Computed values

Within HISS, cadmium mercury magnesium sulfide (Cd2HgMg2S5) [R3m, #160] is found to have a volume of 24 Å³/atom.
ordered Sn0.5Si0.5O2 [P2221, #17] was studied in vdW-DF3-opt1, where its volume equals 17 Å³/atom.
Within PBEsol, Au2Ga2SeS3 [Cm, #8] is found to have a volume of 24 Å³/atom.
Within r2SCAN+D3(BJ), MoSbBi [I4/mmm, #139] is found to have a volume of 25 Å³/atom.
Within r²SCAN, scandium oxide (Sc6O) [P-31m, #162] (at 2 GPa) is found to have a volume of 20 Å³/atom.
Within SG4, rubidium lithium scandium antimonide (RbLi2ScSb2) [P-3m1, #164] is found to have a volume of 26 Å³/atom.
scandium indium aluminum nitride (ScIn2AlN4) [R-3m, #166] (+1.2% biaxial strain in the (0001) plane) was studied in OFR2, where its volume equals 11 Å³/atom.
GaB4N4Sb [Imm2, #44] was studied in LDA, where its volume equals 9 Å³/atom.
SrZnIn [C2/m] was studied in r2SCAN+SOC, where its volume equals 27 Å³/atom.
the Ba-Mg-Pt compound BaMg2Pt [R3m, #160] was studied in PBEsol, where its volume equals 27 Å³/atom.
Within GAM, the Ti-Cu compound Ti3Cu4 [I4/mmm, #139] is found to have a volume of 14 Å³/atom. Experimentally, Ti3Cu4 (I4/mmm) has a volume of 13.86 Å³/atom (diffraction).
platinum digermanide [Pnnm, #58] (+2% biaxial strain in the (001) plane) was studied in r²SCAN, where its volume equals 18 Å³/atom. Experimentally, unstrained PtGe2 (Pnnm) has a volume of 17.39 Å³/atom (diffraction).
Within r²SCAN, SrAsH [P21/m, #11] (+1.6% biaxial strain in the (010) plane) is found to have a volume of 23 Å³/atom.
Within HISS, ordered In0.25Al0.75P [Pmm2, #25] is found to have a volume of 21 Å³/atom.
KRb3SeTe [R3m] was studied in PBEsol, where its volume equals 45 Å³/atom.
the Pt-Cu-Ag compound PtCu3Ag2 [P-3m1, #164] was studied in r2SCAN+rVV10, where its volume equals 14 Å³/atom.